## B2 CuPd
DFT-r2SCAN results
lattice constant a: 2.979 Å
density: 10.67 g/cm³
mean distance to the nearest neighbour: 2.580 Å
mean distance from Cu to its 8 nearest neighbours: 2.580 Å
lab value: a = 2.988 Å